First-principles data

rubidium chloride [Pm3̄m, #221]; PBE; static k value: 9.2 [measured: RbCl (NaCl type, Fm-3m): static permittivity = 4.92]
LaMn₃Si₂ [P6/mmm, #191]; SevenNet-l3i5 (machine-learned potential) (remark: without LO-TO splitting); maximum zone-center phonon frequency (no LO-TO splitting): 374 cm⁻¹
bismuth chloride [P3̄1m, #162]; PET-OMAD-S+D3(BJ) (machine-learned potential); mean atomic volume: 28.8 A^3/atom [measured: BiCl3 (Pna21): volume = 27.58 Å³/atom (diffraction)]
tantalum pentoxide [Pmmn, #59], +2% biaxial strain in (100), no Poisson relaxation; PBE; mean nearest-neighbor separation: 1.914 Å; minimum first-shell coordination distance d_min of O: 1.855 Å; longest O bond length in the first coordination shell: 2.275 Å
Be12Ti [I4/mmm], +1.5% biaxial strain in the (100) plane; PBE; cell length c: 4.228 Å; density ρ: 2.259 g/cm3; mean nearest-neighbor separation: 2.182 Å; minimum first-shell coordination distance d_min of Ti: 2.557 Å; longest Ti bond length in the first coordination shell: 2.811 Å; perpendicular strain ε⊥ along the (100) normal: -0.170 % [measured: unstrained Be12Ti (I4/mmm): density = 2.28 g/cm³ (ceramic); unstrained Be12Ti (Mn12Th type, I4/mmm): c = 4.19 Å]
MnHg₂Ga₂ [Fmmm, #69], -1.2% (001) biaxial strain; PBEsol (remark: not the ground state); longest Hg bond length in the first coordination shell: 2.915 Å; perpendicular strain ε⊥ along the (001) normal: 0.748 %
CaZn₅ [P6/mmm, #191]; PBEsol; ΔHf: -0.23 eV/atom [measured: formation enthalpy = -138.1 kJ/mol (ξ)]
Hf₂ZrNiSi₄ [Pm, #6], -1% [010] uniaxial strain; PBEsol; mean atomic volume: 15.9 A^3/atom
Nb₂SnS [Imm2, #44]; PBEsol; mean atomic volume: 18.0 A^3/atom
PtNi₇Si₄ [P3̄m1, #164], P = 5 GPa; PBE; mean atomic volume: 11.2 A^3/atom
zinc-blende gallium antimonide [F4̄3m, #216]; r2SCAN; calculated band gap: 0.39 eV [measured: band gap = 0.67 eV (direct)]
ordered GaTe₀.₅Se₀.₅ [P3̄m1, #164], -2.4% [0001] uniaxial strain; PBE+D3(BJ); strain averaged over the two transverse directions: 0.310 %
germanium monosulfide, 2D form; PBEsol; IP: 4.60 eV
CdPbSeTe [P3m1, #156]; PBE; orientationally averaged effective hole mass (harmonic average): 0.525 m₀; elastic stiffness constant C11: 39.08 GPa; elastic stiffness constant C12: 26.44 GPa; elastic stiffness constant C13: 29.66 GPa; elastic stiffness constant C33: 36.19 GPa
InPS2Te2 [C2]; PBE+D3(BJ) (remark: doubtful: the gap is so narrow that the bands may be inverted); me*: 0.36 m₀
ScBN₂ [P3m1, #156]; SevenNet-l3i5 (machine-learned potential); mean atomic volume: 10.1 A^3/atom